With r2SCAN+rVV10, we obtain for Sn$_{3}$CuAs$_{5}$ in P1 a volume per atom of 25.7 Å³ per atom. With r2SCAN+rVV10, we obtain for BiAlV$_{3}$ in R3m (NSP calculation) a volume per atom of 18.0 Å³ per atom. With r²SCAN, we obtain for YZn4Ge2 in Pbam a volume per atom of 18.2 Å³ per atom. With r²SCAN, we obtain for NiIn4C2 in P-3 a volume per atom of 19.4 Å³ per atom. Calculations on Nb$_{18}$CaO$_{45}$ in C2/m with r²SCAN yield a volume per atom of 13.8 Å³ per atom. Calculations on HfNi$_{2}$O$_{4}$ in P4/nmm with r2SCAN+U yield a volume per atom of 9.8 Å³ per atom. Calculations on Al2V2S5 in R-3m with r2SCAN+rVV10 yield a volume per atom of 19.1 Å³ per atom. With r²SCAN, we obtain for CrTiGe in Pnma a volume per atom of 15.2 Å³ per atom. In experiments on V2O5 (Pmmn), the volume is 12.65 Å³/atom (diffraction). With r2SCAN+rVV10, we obtain for vanadium pentoxide in Pnma a volume per atom of 12.4 Å³ per atom. Calculations on Ni$_{4}$SrO$_{8}$ in R-3m with HSE06 yield a volume per atom of 12.7 Å³ per atom. With r2SCAN+rVV10, we obtain for Bi$_{4}$O$_{6}$S$_{4}$ in P-1 a volume per atom of 17.9 Å³ per atom. Calculations on FeGeTe3 in Cmc21 with r2SCAN+rVV10 yield a volume per atom of 26.9 Å³ per atom.